BaSrPBr (R3m) | GGA-PBEsol (remark: doubtful) | hole effective mass (harmonic mean over directions) 1.686 mₑ
Ba4SrTe5 (R-3m), +1.2% uniaxial strain along [0001] | B3PW91 | theoretical band gap E_g 2.8 eV
Ba3SrHf2S8 (C2) | HISS | theoretical smallest direct gap 4.371 eV | hole effective mass (harmonic mean over directions) 1.565 mₑ
ZnAg3 (Pm-3m, #221) | PET-OMAD-S (machine-learned potential) | lowest q = 0 optical phonon frequency ν_opt (minus sign if imaginary) 106.6 cm^-1
In (I4/mmm, #139) | r²SCAN | V/N 26 Å^3/atom; vs expt.: volume 25.49 Å³/atom (diffraction)
HfPtSi (F-43m, #216) | MGGAC | theoretical band gap E_g 1.3 eV
HfTe (P-6m2, #187), at a pressure of 2 GPa | r²SCAN | volume change -1.826 %
Sc6Bi2SbS3 (C2/m, #12), [010] axis strained uniaxially by -1.6% | HISS | V/N 21 Å^3/atom
Cu5Ag (F-43m, #216) | HSE | K_0 109 GPa
Ga2AlAs3 (P-3m1, #164) | HSE | theoretical band gap E_g 0.0 eV
LaYInCd (F-43m, #216) | DFT-LDA | theoretical band gap E_g 0.0 eV
Cs3AuBr2 (I4/mmm, #139) | GGA-PBEsol | elastic stiffness c13 3.23 GPa | elastic stiffness c33 28.56 GPa | elastic stiffness c44 2.79 GPa | VRH Poisson's ratio 0.302 | polycrystalline longitudinal sound velocity 2.040 km/s | transverse sound velocity v_t of the polycrystalline aggregate 1.086 km/s
ceria (CeO2) (Fm-3m, #225), +1% (111) biaxial strain | LAK | V/N 14 Å^3/atom; vs expt.: unstrained CeO2 (Fm-3m): volume 13.18 Å³/atom (298 K, diffraction)
Rb2ThAu2Se4 (C2/m, #12) | r²SCAN | V/N 30 Å^3/atom
Pt5Li (C2/m, #12) | GGA-PBEsol | lowest q = 0 optical phonon frequency ν_opt (minus sign if imaginary) 76.30 cm^-1
MnFe (Pmmn, #59) | GGA-PBEsol | cell length a 2.445 Å | unit-cell edge length b 3.882 Å | c-axis lattice parameter 4.234 Å | ρ_calc 9.158 g/cc | nearest-neighbor distance averaged over all atoms 2.396 Å | average distance between Fe and its 12 nearest neighbours 2.420 Å
TaW3 (P2/m) | r²SCAN | E_form -0.1 eV per atom
ZrRuNiMg (F-43m, #216) | MACE-MPA-0 (machine-learned potential) | Voigt–Reuss–Hill shear modulus 51.58 GPa | Young's modulus (Voigt–Reuss–Hill average) 137.1 GPa | elastic stiffness c11 179.6 GPa | elastic stiffness c12 110.3 GPa | elastic stiffness c44 67.38 GPa | VRH Poisson's ratio 0.329
Y3Au2In (P4/mmm, #123), -1% (100) biaxial strain | MS-B86bl | electronic density of states near the Fermi level (within about 0.2 eV) 0.578 states/eV per atom | strain energy 1.793 meV atom⁻¹ | average in-plane stress (σ_xx + σ_yy)/2 (tensile > 0) -1.098 GPa
SrZnGa2O5 (C2) | r2SCAN+D4 | static relative permittivity 15
NaYSe2 (R-3m, #166) | GGA-PBEsol | V/N 25 Å^3/atom
NbWRu6Si4 (I4/mmm, #139), at a pressure of 4 GPa | GGA-PBEsol | electronic density of states near the Fermi level (within about 0.4 eV) 0.491 states/eV per atom
ZrGaAl2 (I4/mmm, #139), at a pressure of 20 GPa | HSE | V/N 15 Å^3/atom
pucherite (BiVO4) | r2SCAN+D3(BJ) | V/N 13 Å^3/atom; vs expt.: volume 13.51 Å³/atom (diffraction)